Heusler SnCuRh2 by revPBE+D3 → E_form -0.39 eV per atom
orthorhombic Sn3ZnCs2Se8 (P212121, no. 19) by r²SCAN+D4 → E_form -0.80 eV per atom
monoclinic EuK2GeSe5 (P21/c, no. 14) by vdW-DF-cx → E_form -1.06 eV per atom
karelianite (vanadium trioxide) by BLYP → E_form -2.41 eV per atom; vs experimental value: formation enthalpy = -1219 kJ/mol (298 K)
cubic Sn3Ce (Pm-3m, no. 221) by RPBE → E_form -0.51 eV per atom; vs experimental value: formation enthalpy = -234 kJ/mol (give or take 0.021, by direct calorimetry)
monoclinic Re4Si7 (Cm, no. 8) by GGA-PBEsol → E_form -0.49 eV per atom
CsCl-type AlSc by PET-OMat (a learned potential that was trained on PBE), at its own relaxed structure and not DFT's → E_form -0.45 eV per atom
tetragonal Cr5B3 (I4/mcm, no. 140) by GGA-PBE → E_form -0.42 eV per atom; vs experimental value: formation enthalpy = -248.9 kJ/mol (tetragonal, 298 K)
orthorhombic ZnAs (zinc monoarsenide) (Pbca, no. 61) by revTPSS → E_form -0.07 eV per atom
trigonal Mn2SrAs2 (P-3m1, no. 164) by vdW-DF2 → E_form -0.62 eV per atom
orthorhombic FeLa4Sb2Se10 (Pbcm, no. 57) by HSE06, corrected for spin-orbit coupling → E_form -1.50 eV per atom
cubic GdB6 (gadolinium hexaboride) (Pm-3m, no. 221) by optB86b-vdW → E_form -0.47 eV per atom
hexagonal Ti3GeC2 (P63/mmc, no. 194) by rVV10 → E_form -0.80 eV per atom
orthorhombic SrGa2S4 (strontium gallium sulfide) (Fddd, no. 70) by GGA-PBEsol → E_form -1.20 eV per atom
orthorhombic Fe2CuS3 by BEEF-vdW → E_form -0.41 eV per atom
half-Heusler MnPtSn (F-43m) by HSE06, corrected for spin-orbit coupling → E_form -0.62 eV per atom
AlB2-type vanadium diboride by MS2 → E_form -0.71 eV per atom; vs experimental value: formation enthalpy = -203.67 kJ/mol, or -0.70363 eV/atom (298 K)
gadolinium ferrite perovskite by LAK → E_form -2.81 eV per atom; vs experimental value: formation enthalpy = -1360 kJ/mol, or -2.82 eV/atom (298.15 K, solid-state electrochemical cells and DSC)
monoclinic CdP4 (cadmium tetraphosphide) (P21/c, no. 14) by r²SCAN → E_form -0.14 eV per atom
monoclinic TiCl4 (titanic chloride) (P21/c, no. 14) by MS2 → E_form -1.69 eV per atom
hexagonal SnMn3 (P63/mmc, no. 194) by B3LYP → E_form 0.03 eV per atom
orthorhombic CdCs2Ge3Se8 (P212121, no. 19) by LAK → E_form -0.75 eV per atom
anglesite (lead sulphate) by r²SCAN+D4 → E_form -1.64 eV per atom; vs experimental value: formation enthalpy = -219.5 kcal/mol (single crystal, 298 K)
huntite-type gadolinium ferroborate by HSE06+D3 → E_form -2.41 eV per atom